Ni₆PtCo₃Fe₂ (Pm, No. 6), -2% (010) biaxial strain; DFT (PBEsol); volume: 11 Å³ per atom
B1 AgCl; DFT (PBE); volume: 22 Å³ per atom [measured: volume = 21.33 Å³/atom (diffraction)]
Ge (P43212), +1.2% uniaxial strain along [110]; GFN1-xTB (tight binding); volume: 22 Å³ per atom [measured: unstrained Ge (P43212): volume = 20.45 Å³/atom (diffraction)]
Ba3WS6 (Fm-3m), at 1.5 GPa; PET-MAD-S 1.6 (machine-learned potential); volume: 28 Å³ per atom
Sn₄S₅Se₃ (P3m1, No. 156), +1% (0001) biaxial strain; PET-OMat-S+D3(BJ) (machine-learned potential); volume: 24 Å³ per atom
MoO3 (Cmcm); rev-vdW-DF2; volume: 13 Å³ per atom [measured: MoO3 (Pnma): volume = 12.69 Å³/atom (diffraction)]
MoTiCN (P3m1, No. 156), uniaxial strain ε = +1% along [11̄00]; CHGNet 0.3.0 (machine-learned potential); volume: 10 Å³ per atom
AlGa₂ScO₆ (R3, No. 146), -1.5% (0001) biaxial strain; DFT (PBEsol); volume: 10 Å³ per atom
KLaMnO4 (P4/nmm); PBE+U; volume: 14 Å³ per atom
In₃Ag₅Cu₂ (Pm, No. 6), at 3 gigapascals; DFT (r2SCAN); volume: 18 Å³ per atom
AlBNP (P3m1), +2% biaxial strain in the (0001) plane; DFT (PBE); volume: 12 Å³ per atom
HfZrS₄ (P4̄m2, No. 115); PET-MAD-S 1.6 (machine-learned potential); volume: 21 Å³ per atom
CuCa₂O₂Cl₂ (I4/mmm, No. 139); rev-vdW-DF2; volume: 16 Å³ per atom [measured: volume = 15.99 Å³/atom (diffraction)]
SrLi₄Se₂Br₂ (P4/mmm, No. 123); PBE+D3(BJ); volume: 25 Å³ per atom
Zr₂CoNaF₁₁ (C2/m, No. 12), uniaxial strain ε = -1% along [010]; DFT (PBEsol); volume: 14 Å³ per atom [measured: unstrained Zr2CoNaF11 (C2/m): volume = 13.98 Å³/atom (293 K, diffraction)]
ZrPtAs2Cl2 (P2/m), at 6 GPa; PBE+D3(BJ); volume: 19 Å³ per atom
NiPS₃ (C2/m, No. 12); rev-vdW-DF2; volume: 18 Å³ per atom
Bi₂AlGa (P4̄m2, No. 115), uniaxial strain ε = +2% along [001]; RPBE; volume: 35 Å³ per atom
Co3NiSi4 (R3), +2% biaxial strain in the (11-20) plane; DFT (PBEsol); volume: 11 Å³ per atom
NbLu₃O₇ (Cmmm, No. 65); DFT (r2SCAN); volume: 13 Å³ per atom
HfPtSi (Pnma), +3% uniaxial strain along [001]; DFT (PBEsol); volume: 16 Å³ per atom [measured: unstrained HfPtSi (Pnma): volume = 15.91 Å³/atom (diffraction)]
MnP-type SnPd, -2% (100) biaxial strain; PET-OMat-S (machine-learned potential); volume: 20 Å³ per atom [measured: unstrained SnPd (Pnma): volume = 18.74 Å³/atom (diffraction)]
HgZn2S3 (P3m1), -1% biaxial strain in the (0001) plane; DFT (PBEsol); volume: 21 Å³ per atom
KLaHf2O6 (Pmm2); SevenNet-l3i5 (machine-learned potential); volume: 14 Å³ per atom
TiWTaN₃ (P6̄, No. 174); DFT (PBEsol); volume: 11 Å³ per atom
Rb2NiF6 (Fm-3m); AM05; volume: 18 Å³ per atom [measured: volume = 16.83 Å³/atom (diffraction)]
Pt₄GeSi (P6̄m2, No. 187); MACE-MPA-0 (machine-learned potential); volume: 15 Å³ per atom
ReO3-type WO₃, -0.75% (110) biaxial strain; DFT (PBEsol); volume: 14 Å³ per atom [measured: unstrained WO3 (P21/c): volume = 13.24 Å³/atom (diffraction)]
V₄Cu₃BaO₁₂ (R3̄, No. 148); PBE+U; volume: 11 Å³ per atom
Ni₂CoMn (Pmmm, No. 47), uniaxial strain ε = -0.5% along [001]; CHGNet 0.3.0 (machine-learned potential); volume: 11 Å³ per atom
Hf₄CN (I4̄m2, No. 119), -0.75% (001) biaxial strain; PET-OMat-S (machine-learned potential); volume: 16 Å³ per atom
MgS (P3m1, No. 156), +2% (0001) biaxial strain; DFT (PBE); volume: 24 Å³ per atom [measured: unstrained MgS (Fm-3m): volume = 17.61 Å³/atom (diffraction)]